DFT results

Q: What does PBEsol give for a V_Sn[0] center (site 1 of 2) in monoclinic SnSiO4 [No. 3] (supercell of 36 atoms)?
A: The average outward movement of the atoms coordinating the defect site is -0.314 angstrom and the largest displacement of a host atom is 0.983 angstrom.

Q: What does PW91 give for a V_In[0] center (next to 1 N) in rhombohedral In4NP2As [No. 160] (supercell of 32 atoms)?
A: The maximum spin magnetic moment on a single atom is 0.841 μB.

Task: estimate the RPBE result for the (100) facet of orthorhombic Ga3Al2As5 (gallium aluminum arsenide) [No. 44] (8.1 Å thick).
Answer: electron affinity χ 3.9 eV

Q: What does HSE06@PBE give for the β-caesium chloride (001) surface (10.3 Å thick)?
A: The electron affinity χ is 0.9 eV.

Q: What does PBE give for the (100) surface of NbTiO4 [I-4m2] (3.9 Å film)?
A: The near-Fermi-level density of states (DOS, window half-width ≈ 0.2 eV) is 0.375 states/eV per atom.

Q: What does PBE give for the orthorhombic silver(I) sulfate (001) surface [No. 70] (9.2 Å thick)?
A: The average nearest-neighbor distance ⟨dNN⟩ is 1.726 angstrom, the geometric slab thickness excluding atomic radii is 8.202 angstrom and the shortest interatomic distance d_min is 1.488 angstrom.

Task: estimate the PBE+D3(BJ) result for an atomically thin sheet of rhombohedral niobium(IV) selenide [No. 166] (4-layer).
Answer: cleavage energy Ecl 0.6 J/m2

Q: What does PBE give for the rhombohedral Pb3Cd2SeTe4 (11-20) surface [No. 166] (4.4 Å thick)?
A: The electron affinity χ is 3.6 eV.

Task: estimate the SevenNet-0+D3(BJ) (machine-learned potential) result for a V_S[0] center in molybdenite (molybdenum(IV) sulfide) [No. 194] (S-rich limit, 24-atom supercell).
Answer: E_f 3.1 eV

Task: estimate the PBEsol result for a neutral N vacancy (site 1 of 8) in SiGe5N8 [Pm] (28-atom cell).
Answer: average outward movement of the atoms coordinating the defect site -0.091 angstrom and largest displacement of a host atom 0.339 angstrom

Task: estimate the LDA result for perovskite lanthanum rhodium oxide.
Answer: volume 12 Å^3/atom
In the lab, it shows a volume of 12.43 Å³/atom (294 K, diffraction).

Q: What does PBEsol give for the (010) facet of orthorhombic IrPtSi2 (iridium platinum silicide) [No. 26] (6.0 Å thick)?
A: The work function is 3.9 eV.

Task: estimate the r2SCAN result for the cubic Ba-Hg compound BaHg (110) surface [No. 221] (14.4 Å thick).
Answer: near-Fermi-level density of states (DOS, window half-width ≈ 0.2 eV) 0.758 states/eV per atom

Q: What does PBE+D3 give for a film, in (100) orientation, of barium hydride chloride (approximately 9 Å thick, with Ca on the outermost Ba sites)?
A: The ionization potential (IP) is 6.0 eV.

Q: What does HSE06@PBE give for a neutral Se-on-Ga antisite (next to 1 Ga, 1 S and 2 Se) in a sheet of Ga2SeS (36-atom cell)?
A: The calculated largest Eg near the Fermi energy is 0.997 eV, the calculated HOMO-LUMO gap is 0.777 eV, the net spin magnetization integrated over the cell is 1 μB and the maximum spin magnetic moment on a single atom is 0.229 μB.

Q: What does LDA+U give for a Li_Cu center in triclinic CuMnO2 (copper manganese oxide) [No. 2] (substitution level 1/8)?
A: The net spin magnetization integrated over the cell is 0.001 μB and the maximum spin magnetic moment on a single atom is 3.748 μB.

Q: What does r2SCAN give for Cs4BiNbBr4Cl8 [C2/m]?
A: The volume is 35 Å^3/atom.

Q: What does HSE06@PBE give for monoclinic LiBiBr4 (lithium bismuth bromide) [No. 12]?
A: The calculated VBM–CBM gap is 3.2 eV.

Q: What does r2SCAN give for monoclinic AlIn2Ga2P3As2 [No. 8]?
A: The CBM effective mass is 0.09 m_e.

Task: estimate the WC result for the orthorhombic BiSbSe3 (100) surface [No. 62] (5.8 Å thick).
Answer: electron affinity χ 4.4 eV

Q: What does r2SCAN give for the (10-10) surface of Ni2P [P-62m] (20.1 Å film)?
A: The work function is 5.0 eV.

Q: What does PBE give for the (010) facet of orthorhombic Rb2NiTe2 (rubidium nickel telluride) [No. 71] (8.2 Å thick)?
A: The electron affinity χ is 2.9 eV.

Q: What does PBE give for zinc-blende InSb [F-43m] (remark: doubtful)?
A: The shear modulus (VRH average) is 14.68 GPa, the Young's modulus E in the Hill approximation is 38.86 GPa, the single-crystal elastic constant C11 is 50.81 GPa, the single-crystal elastic constant C12 is 29.64 GPa, the single-crystal elastic constant C44 is 18.28 GPa and the νH is 0.324.
In experiments on it, the shear modulus is 22.1 GPa (isotropic average of measured elastic constants), the Young's modulus is 61.9 GPa (zincblende, isotropic polycrystal average), the C11 is 67.2 GPa (single crystal, 298 K, adiabatic), the C12 is 36.7 GPa (zincblende, 298 K), the C44 is 30.2 GPa (ZnS type, single crystal, adiabatic) and the Poisson's ratio is 0.27 (sphalerite).

Task: estimate the rev-vdW-DF2 result for the (10-10) facet of hexagonal ScAgGe (scandium silver germanide) [No. 189] (15.7 Å thick).
Answer: calculated VBM–CBM gap 0.0 eV